With HSE06, we obtain for Ba<sub>2</sub>YInTe<sub>5</sub> in No. 36 a calculated electronic band gap of 1.40 eV. As measured, it has a band gap of 1.36 eV (powder, diffuse reflectance).
With r²SCAN+U, we obtain for Ca<sub>6</sub>CdMnO<sub>8</sub> in No. 123 a cell volume per atom of 13.3 Å³ per atom.
With Boltzmann equation in r²SCAN+U, we obtain for WMoO<sub>4</sub> in No. 65 (remark: without scattering by spins) a κ<sub>lat</sub> anisotropy ratio (max/min) at 300 K from BTE calculations using r2SCAN with a Hubbard U correction of 2.58, a lowest directional κ<sub>L</sub> at 300 K (r2SCAN+U, phonon BTE) of 25.72 W/(m K) and an orientation-averaged phonon thermal conductivity at T = 300 K from r²SCAN+U Boltzmann transport calculations of 39.87 W/(m K).
With HSE06, on the structure from r²SCAN+U, we obtain for ZnFe<sub>2</sub>V<sub>3</sub>O<sub>11</sub> in No. 2 an ion-clamped dielectric constant from the HSE06 hybrid functional of 4.88.
With DD-r²SCANH with spin-orbit coupling, we obtain for AlSiSe3 in R-3 an energy by which the lowest direct gap exceeds the band gap with the DD-r2SCANH functional of 0.33 eV.
With r2SCAN, we obtain for CaRuO3 in Pnma a density of 5.54 g/cm3, an E<sub>compound</sub> − E<sub>competing</sub> phases of -30 meV/atom, an energy of cohesion of 5.46 eV atom⁻¹ and a DOS at the Fermi level of 0.37 per eV per atom.
With HSE06+D3, we obtain for MnIn2F6 in Imma a calculated electronic band gap of 3.56 eV.
Calculations on Ga<sub>2</sub>SiTe in No. 122 with r²SCANh yield a calculated minimum direct band gap of 1.66 eV, a calculated electronic band gap E<sub>g</sub> with SOC included of 1.37 eV, a density of 4.77 g/cm3 and an E<sub>compound</sub> − E<sub>competing</sub> phases of 22 meV/atom.
With r2SCAN, we obtain for grattarolaite (Fe<sub>3</sub>O<sub>3</sub>(PO<sub>4</sub>)) in No. 160 a cell volume per atom of 11.5 Å³ per atom. When it is measured, the volume is 11.54 Å³/atom (diffraction).
With r2SCAN, we obtain for Pd4Zn9 in I-42m a total magnetic moment per atom of 0.00 μ_B/atom.
With r²SCAN+rVV10, we obtain for KCu<sub>2</sub>Se<sub>2</sub> in No. 139 an incompressibility of 42 GPa.
Calculations on a (310)-oriented surface of Zr<sub>8</sub>O<sub>3</sub>N<sub>2</sub> in No. 12 with r2SCAN yield an electron work function of 3.10 eV.
Calculations on anticotunnite magnesium silicide with r2SCAN yield a lowest mode Grüneisen parameter among Γ-point phonons above 50 cm⁻¹ of 0.94, a Gruneisen parameter of the highest-frequency Gamma-point phonon of 1.52, a pressure coefficient dν/dP of the highest optical mode at Γ of 8.80 cm⁻¹ per GPa, a highest zone-centre vibrational wavenumber excluding the longitudinal-optical (LO) shift of 348 1/cm, a pressure-induced shift rate of the highest-frequency Raman peak of 8.80 cm⁻¹ per GPa and a hydrostatic bulk modulus of 60 GPa. Experimentally, Mg2Si (Fm-3m) has a highest zone-centre phonon of 266.9 cm⁻¹ (300 K, infrared-active TO mode).
With HSE06, on the structure from r²SCAN+rVV10, of the electrons alone, at long wavelengths, we obtain for scheelite-type CaZnF<sub>4</sub> a refractive index from the HSE06 hybrid functional of 1.481 and a birefringence Δn calculated with HSE06 of 0.007. In experiments on CaZnF4 (I41/a), the refractive index is 1.455 (at 589 nm, least principal value).
With r2SCAN, we obtain for ZrMn<sub>6</sub>Sn<sub>6</sub> in No. 191 a density of 7.69 g/cm3, an E<sub>compound</sub> − E<sub>competing</sub> phases of 7 meV/atom, an energy of cohesion of 3.57 eV atom⁻¹ and a DOS at the Fermi level of 0.75 per eV per atom.
Calculations on Zn<sub>3</sub>Ni<sub>3</sub>(AsO<sub>4</sub>)<sub>4</sub> in No. 14 with r²SCAN+U yield a calculated electronic band gap of 2.46 eV.